First-principles data

full-Heusler Fe2TaAl (space group Fm-3m) / r2SCAN / K0 239 GPa
titanium tantalum gold nitride TiTaAuN (space group P-3m1, trigonal) / r2SCAN, Reuss's bound at 300 K / r2SCAN-calculated K_Reuss at room temperature 194.1 GPa
CsPtGa2 intermetallic (space group R-3m, rhombohedral) / r2SCAN+rVV10 / net magnetization 0.00 μ_B/atom
Nd2Ge3O9 (space group P-1, triclinic) / r2SCAN / electron effective mass in the lightest direction 0.40 m₀ / heaviest principal electron mass 0.55 m₀ / CB to CB+1 separation ΔE at the CBM k-point 1.74 eV / minimum energy separation to the next conduction band for states near the CBM 1.47 eV / splitting between the spin-up and spin-down conduction band minima 0.00 eV / lowest hole effective mass in any crystal direction 1.53 m₀
rhenium osmium aluminum silicide Re3OsAl4Si4 (space group P4mm, tetragonal) / r2SCAN / K0 221 GPa
Cd2I2BrCl (space group Cmc21) / HSE06 / average volume per atom 42.0 Å3/atom
CsZr6C4Sb3 (space group R-3m) / r2SCAN / ΔEf -0.90 eV/atom
CaBAsO5 (space group P21/c, monoclinic) / a fit to the RPA's screening (on r2SCAN's bands) / inverse screening radius 1.44 Å⁻¹
PaPt (space group Pm-3m) / r2SCAN / maximum on-site magnetic moment 0.56 μ_B / magnetic polarization J 0.20 T / magnitude of the spin polarization at the Fermi level 8 % / energy by which FM order is favored over the best competing order 7 meV per magnetic atom
NiRhBi4 intermetallic (space group Cm, monoclinic) / r2SCAN+rVV10 / ΔEf -0.08 eV/atom
K12(AsO5)(AsO4)3 (space group P1) / r2SCAN+rVV10 / ρ_calc 3.03 g/cm^3 / energy above the convex hull of competing phases 37 meV atom⁻¹ / atomization energy per atom 4.01 eV/atom
ordered YTe0.5Se0.5 (space group R3m, rhombohedral) / PBEsol / ρ_calc 6.26 g/cm^3 / energy above the convex hull of competing phases 16 meV atom⁻¹ / total DOS at the Fermi energy 0.14 per eV per atom
BaSrGeSi3 (space group Pnma), (001) surface / r2SCAN / surface energy per unit area 0.53 J/m^2
lead lutetium yttrium oxide PbLu5Y6O18 (space group P1, triclinic) / r2SCAN / ρ_calc 7.21 g/cm^3 / energy above the convex hull of competing phases 76 meV atom⁻¹ / atomization energy per atom 6.91 eV/atom
AgInGeSe2S2 (space group C2, monoclinic), gallium dopant on a germanium site / the study of a defect (r2SCAN, against HSE06's band edges, with one trapped carrier's self-interaction removed) / defect formation energy for a midgap Fermi level, minimized over the allowed atomic chemical potentials 0.49 eV
magnesium thorium oxide Mg6ThO8 (space group P4/nmm, tetragonal) / r2SCAN+U / average volume per atom 10.5 Å3/atom
Li4Sr2CaSi2N6 (space group C2/m) / an estimate of Ce³⁺'s light (PBEsol ΔSCF and a learned potential's force constants, scaled to measurement) / estimated Ce³⁺ 5d→4f emission energy 2.22 eV
Mn8PdSi15O40 (space group P-1) / r2SCAN+U (remark: the magnetic order is undecided) / net magnetization 0.00 μ_B/atom
SrLaMgFeO6 (space group R3) / r2SCAN+rVV10 / ΔEf -2.79 eV/atom
titanium platinum silicide TiPt5Si (space group P4/mmm, tetragonal) / r2SCAN / K0 246 GPa
iridium aluminum silicide Ir19Al16Si26 (space group I4/mmm, tetragonal) / r2SCAN / ΔEf -0.64 eV/atom
Cr3(BO3)2 (space group Pnnm) / HSE06 / ΔEf -2.15 eV/atom
copper tantalum oxide Cu2Ta4O11 (space group C2/c, monoclinic), (110) surface / r2SCAN / surface energy per unit area 1.19 J/m^2
NaPdIn2 (space group Fm-3m), (100) surface / r2SCAN / work function 3.06 eV